When CaMg$_{4}$Ta in P$\bar{6}$m2, no. 187 is calculated with MACE-MPA-0 (machine-learned potential) (remark: without LO-TO splitting), the highest optical phonon frequency at Γ is 318 1/cm.
When 3C-GeC (under biaxial strain of +2% in the (001) plane, other dimensions fixed) is calculated with PBEsol (remark: without LO-TO splitting), the highest optical phonon frequency at Γ is 633 1/cm.
We ran GFN1-xTB (tight binding) on a 2D slab of MoS$_{2}$ (uniaxial Δa/a$_{0}$ = -2%, with a the shortest lattice vector) (remark: without LO-TO splitting) and found that its highest optical phonon frequency at Γ is 414 1/cm.
When hcp Cd (under biaxial strain of -4.5% in the (10$\bar{1}$0) plane) is calculated with r²SCAN (remark: doubtful; without LO-TO splitting), the highest optical phonon frequency at Γ is 120 1/cm.
We ran PET-OMat-S (machine-learned potential) on MgCd$_{2}$SSe$_{2}$ in P$\bar{3}$m1, no. 164 (remark: without LO-TO splitting) and found that its highest optical phonon frequency at Γ is 270 1/cm.
When HfNbN$_{2}$ in P3m1, no. 156 is calculated with MACE-MPA-0 (machine-learned potential) (remark: doubtful: it relaxed to a cell whose proportions differ from the given one's by over 8%; without LO-TO splitting), the highest optical phonon frequency at Γ is 469 1/cm.
When alpha-alane (AlH$_{3}$) is calculated with PBE (remark: without LO-TO splitting), the highest optical phonon frequency at Γ is 1984 1/cm.
When Ir$_{4}$CoCu$_{4}$Al$_{7}$ in Cmm2, no. 35 is calculated with MACE-MPA-0 (machine-learned potential) (remark: without LO-TO splitting), the highest optical phonon frequency at Γ is 455 1/cm.
When Zn2SeTe in P3m1 is calculated with PBE (remark: without LO-TO splitting), the highest optical phonon frequency at Γ is 197 1/cm.
We ran EAM (force field) on CoCu$_{5}$ in P4/mmm, no. 123 (remark: without LO-TO splitting) and found that its highest optical phonon frequency at Γ is 287 1/cm.
We ran PBEsol on Zr$_{2}$CSi in R$\bar{3}$m, no. 166 (remark: without LO-TO splitting) and found that its highest optical phonon frequency at Γ is 563 1/cm.
When BNbO$_{4}$ in I4$_{1}$/amd, no. 141 is calculated with PBEsol (remark: without LO-TO splitting), the highest optical phonon frequency at Γ is 972 1/cm.
We ran SevenNet-l3i5 (machine-learned potential) on ordered Ge$_{0.2}$Si$_{0.8}$C in R3m, no. 160 (remark: without LO-TO splitting) and found that its highest optical phonon frequency at Γ is 868 1/cm.
When CaH$_{2}$O$_{2}$ in P$\bar{3}$m1, no. 164 (under biaxial strain of +1.5% in the (0001) plane) is calculated with PBE+D3(BJ) (remark: without LO-TO splitting), the highest optical phonon frequency at Γ is 3717 1/cm. Experimentally, unstrained CaH2O2 (P-3m1) has a highest zone-centre phonon of 3620 cm⁻¹ (Raman spectroscopy).
We ran PBEsol on AlN (remark: without LO-TO splitting) and found that its highest optical phonon frequency at Γ is 718 1/cm. In experiments on AlN (F-43m), the highest zone-centre phonon is 646 cm⁻¹ (film, infrared spectroscopic ellipsometry).
When GaAlSb2 in P3m1 (-4.5% biaxial strain in the (11-20) plane) is calculated with PET-OMat-S (machine-learned potential) (remark: without LO-TO splitting), the highest optical phonon frequency at Γ is 332 1/cm.